DFT results

Within PBE+D3(BJ), cassiterite (tin dioxide) (remark: without LO-TO splitting) is found to have a top optical phonon of 705 cm-1. In the lab, it shows a highest zone-centre phonon of 779.2 cm⁻¹ (rutile, powder, Raman). ZrCd2 (space group I4/mmm, tetragonal) (+1.5% (001) biaxial strain) was studied in DFT-PBEsol (remark: without LO-TO splitting), where its top optical phonon equals 153 cm-1. Within DFT-PBEsol, LaIrP (space group I41md) (-1.5% biaxial strain in the (110) plane) (remark: without LO-TO splitting) is found to have a top optical phonon of 359 cm-1. Within PET-OMat-S (machine-learned potential), GeHf2N4 (space group Pm) (remark: without LO-TO splitting) is found to have a top optical phonon of 859 cm-1. ScBi2FeO6 (space group R3, rhombohedral) (+2.25% biaxial (0001) strain at constant perpendicular cell length) was studied in PET-OMat-S (machine-learned potential) (remark: not the ground state; without LO-TO splitting), where its top optical phonon equals 600 cm-1. Within DFT-PBEsol, TaW2 (space group I4/mmm) (remark: without LO-TO splitting) is found to have a top optical phonon of 210 cm-1. Within DFT-PBE, ZrNbN2 (space group P4/mmm, tetragonal) (-1% [110] uniaxial strain) (remark: without LO-TO splitting) is found to have a top optical phonon of 534 cm-1. HfTiGe2 (space group Cmmm, orthorhombic) was studied in MACE-MPA-0 (machine-learned potential) (remark: without LO-TO splitting), where its top optical phonon equals 261 cm-1. Within DFT-PBE, TiO2 (titanium dioxide) (space group P4_2/nmc, tetragonal) (remark: without LO-TO splitting) is found to have a top optical phonon of 633 cm-1. In the lab, TiO2 (rutile, P42/mnm) shows a highest zone-centre phonon of 826 cm⁻¹ (Raman-active B2g mode). Within MACE-MPA-0+D3(BJ) (machine-learned potential), In4TeSe2S (space group R3m) (remark: without LO-TO splitting) is found to have a top optical phonon of 251 cm-1. Within DFT-r2SCAN, LaTeCl (space group P4/nmm, tetragonal) (-3.6% [110] uniaxial strain) (remark: without LO-TO splitting) is found to have a top optical phonon of 269 cm-1. Mg3PAs (space group Pmm2, orthorhombic) (+2% (001) biaxial strain) was studied in DFT-PBEsol (remark: without LO-TO splitting), where its top optical phonon equals 361 cm-1. Within DFT-PBE, Zn2SnGeN4 (space group Pc, monoclinic) (remark: without LO-TO splitting) is found to have a top optical phonon of 686 cm-1. CuPt-ordered InGaP2 (at 1 GPa) was studied in DFT-PBEsol (remark: without LO-TO splitting), where its top optical phonon equals 358 cm-1. As measured, InGaP2 (alloy, F-43m) at ambient pressure has a highest zone-centre phonon of 372 cm⁻¹ (infrared transmission). Within SevenNet-l3i5 (machine-learned potential), Pb2ScNbO6 (lead scandium niobate) (space group P4/mmm, tetragonal) (remark: without LO-TO splitting) is found to have a top optical phonon of 713 cm-1. rock-salt TiN (space group Fm-3m) (+5.4% shear strain between [110] and [001]) was studied in GFN1-xTB (tight binding) (remark: without LO-TO splitting), where its top optical phonon equals 291 cm-1. YNiBi (space group F-43m, cubic) (lattice parameters set to YPtBi values) was studied in DFT-r2SCAN (remark: doubtful: the smearing may have much effect on the result; without LO-TO splitting), where its top optical phonon equals 139 cm-1. In2AlP2As (space group I-4m2) was studied in DFT-PBEsol (remark: without LO-TO splitting), where its top optical phonon equals 394 cm-1. Within MACE-MPA-0 (machine-learned potential), AlNbO4 (aluminum niobate) (space group Pnc2, orthorhombic) (-2.25% biaxial (100) strain at constant perpendicular cell length) (remark: without LO-TO splitting) is found to have a top optical phonon of 880 cm-1. Within DFT-PBEsol, rock-salt scandium arsenide (space group Fm-3m, cubic) (remark: without LO-TO splitting) is found to have a top optical phonon of 248 cm-1. Within DFT-PBE, HfZr2TiO8 (space group Cmmm, orthorhombic) (-1% (001) biaxial strain) (remark: without LO-TO splitting) is found to have a top optical phonon of 782 cm-1. Within DFT-PBE, cubic lead titanate (remark: without LO-TO splitting) is found to have a top optical phonon of 462 cm-1. Experimentally, PbTiO3 (tetragonal, P4mm) has a highest zone-centre phonon of 794 cm⁻¹ (single crystal, A1(LO3) mode, Raman). Within PET-OMat-S (machine-learned potential), InB2P2As (space group I-4m2, tetragonal) (remark: without LO-TO splitting) is found to have a top optical phonon of 652 cm-1. Within DFT-PBE, CaF2-type nickel disilicide (at 12 GPa) (remark: without LO-TO splitting) is found to have a top optical phonon of 358 cm-1.